Task: estimate the r2SCAN result for the (310) face of CaMg8Pd4 (I4/mmm).
Answer: specific surface energy 1.00 J m⁻²

Q: What does HSEsol give for orthorhombic La2O5Ti?
A: The volume is 15.0 A^3/atom.
In experiments on it, the volume is 15.47 Å³/atom (diffraction).